A two-dimensional structure of AgBiCl<sub>4</sub> was studied in DFT-PBEsol, where its E<sub>vac</sub> − E<sub>VBM</sub> equals 6.22 eV.

Within DFT-r2SCAN, NaLiCu2Se2 (Immm) (-1% biaxial strain in the (001) plane) is found to have a theoretical direct band gap of 1.050 eV.

ordered Al<sub>0.25</sub>In<sub>0.75</sub>As<sub>0.25</sub>Sb<sub>0.75</sub> (#160) was studied in DFT (LDA), where its formation enthalpy equals -0.12 eV per atom.

rock-salt sodium fluoride (#225) (-2% uniaxial strain along [110]) was studied in DFT-PBE, where its volume equals 12.8 Å³/atom. Experimentally, unstrained NaF (Fm-3m) has a volume of 12.44 Å³/atom (303 K, diffraction).

A sheet of ZrTiSnSe6 was studied in DFT-PBE, where its E<sub>vac</sub> − E<sub>VBM</sub> equals 5.54 eV.

Mn<sub>2</sub>AlF<sub>9</sub> (#15) was studied in DFT-r2SCAN, where its net magnetization equals 0.67 μB/atom.

Within DFT-PBEsol, 2H-silicon carbide (#186) (started as wurtzite) is found to have a theoretical band-gap energy of 2.12 eV. Experimentally, it has a band gap of 3.2 eV (2H).

Ag<sub>2</sub>CuSn (#156) (at 2 GPa) was studied in DFT (LDA), where its volume equals 16.6 Å³/atom.